DFT results

PET-MAD-S 1.6 (machine-learned potential) gives ordered GaP0.5Sb0.5 [F-43m] an average volume per atom of 24 Å^3/atom.

MACE-MPA-0 (machine-learned potential) gives YSc2N3 [P-3m1] an elastic stiffness coefficient c44 of 145.4 GPa.

HSE06@PBE predicts that calcium lanthanum sulfide [I-42d] has a theoretical minimum vertical band gap of 3.222 eV. Experimentally, CaLa2S4 (Th3P4 type, I-43d) has a band gap of 2.7 eV (powder).

PBE gives rhombohedral perovskite cesium germanium chloride (ε_[1-100] = +0.75%, uniaxial) an E(ε) − E(0) of 0.035 meV/atom and a tension-positive uniaxial stress of 0.092 GPa.

PBE0@PBE gives YGa3N4 [P3m1] a theoretical bandgap energy of 3.4 eV.

PBEsol predicts that tantalum dioxyfluoride [P4/mmm] (ε_[110] = +0.75%, uniaxial) has an a-axis lattice constant of 3.868 Å, a length of lattice vector c of 4.061 Å, a crystallographic density D_x of 6.340 g/cc, a mean nearest-neighbour distance of 1.958 Å, a shortest O nearest-neighbour distance of 1.934 Å and a first-shell O bond distance (max.) of 1.934 Å.

HSE06 gives ordered Ge0.625Si0.375 [P3m1] (under biaxial strain of +2% in the (0001) plane) (remark: doubtful: the step to a band edge, which was taken from another method's bands, may not hold here) a theoretical minimum vertical band gap of 0.561 eV.

PBE gives Cs5RbBr6 [P2/m] (-2.4% axial strain along [100] at fixed cross-section) a mean nearest-neighbour distance of 3.704 Å, a shortest Br nearest-neighbour distance of 3.660 Å and a first-shell Br bond distance (max.) of 4.403 Å.

LAK predicts that ilmenite-type zinc metatitanate [R-3] has a theoretical bandgap energy of 3.7 eV. Measurements on it find a band gap of 3.1 eV.

PET-MAD-S 1.6 (machine-learned potential) predicts that Ca2ZnN2 [I4/mmm] has an average volume per atom of 16 Å^3/atom. Experimentally, Ca2ZnN2 (I4/mmm) has a volume of 16.26 Å³/atom (diffraction).

PBE gives ordered Zr0.5Hf0.5O2 [P2/c] a crystallographic density D_x of 6.391 g/cc, a mean nearest-neighbour distance of 2.076 Å, an a-axis lattice constant of 5.692 Å, a b of 5.693 Å, a length of lattice vector c of 6.060 Å and an angle β between the conventional lattice vectors a and c of 118.0 degrees.

optB86b-vdW gives cubic diamond (carbon) a theoretical minimum vertical band gap of 5.604 eV. When C (Fd-3m) is measured, the smallest direct gap is 7.3 eV (diamond, Γ25'v to Γ15c).

PBE predicts that LiAgTaNbO6 [R3] (ε_[1-100] = +2%, uniaxial) (remark: doubtful) has an effective mass of electrons of 1.10 mₑ.

rev-vdW-DF2 predicts that Pt [Fm-3m] (at 4 GPa) has an average volume per atom of 15 Å^3/atom. Experimentally, Pt (Fm-3m) at ambient pressure has a volume of 15.08 Å³/atom (diffraction).

AM05 gives TiAl [R-3m] a theoretical bandgap energy of 0.0 eV. Experimentally, TiAl (phase not stated) has a band gap of 0 eV (metallic, no gap).

LAK predicts that RuNiGe2 [Pmc21] (remark: doubtful: it includes the strain energy of another functional's geometry) has a formation enthalpy of -0.2 eV atom⁻¹.

PBE+SOC predicts that B1 hafnium carbide (ε_[001] = +1.5%, uniaxial) has a density of states N(E) averaged over approximately E_F ± 0.2 eV of 0.137 states/eV per atom, an E(ε) − E(0) of 3.871 meV/atom and a tension-positive uniaxial stress of 6.524 GPa.

PBE+D3(BJ) gives TiSSe [R3m] (at the lattice parameters of MoSSe) a density of states N(E) averaged over approximately E_F ± 0.2 eV of 0.391 states/eV per atom and an average v_F of 2.084 10⁵ m/s.

MACE-MPA-0 (machine-learned potential) gives TiNbNi4 [F-43m] (remark: without LO-TO splitting) a highest optical phonon frequency at Γ of 386 cm-1.

PBE gives a 2D slab of germanium monoxide a VBM depth below vacuum of 5.4 eV.

PBE gives ordered Ta0.5Nb0.5P [P-6m2] a K_0 of 193 GPa.

AM05 predicts that AuAl [R-3m] has a density of states N(E) averaged over approximately E_F ± 0.2 eV of 0.342 states/eV per atom and an average v_F of 10.27 10⁵ m/s.

HSE06 gives ZnSiN2 [P21/c] a theoretical minimum vertical band gap of 4.590 eV.

PET-MAD-S 1.6 (machine-learned potential) gives Li5AgCl6 [P-3m1] (ε_[1-100] = -3%, uniaxial) an E(ε) − E(0) of 2.601 meV/atom and a tension-positive uniaxial stress of -1.607 GPa.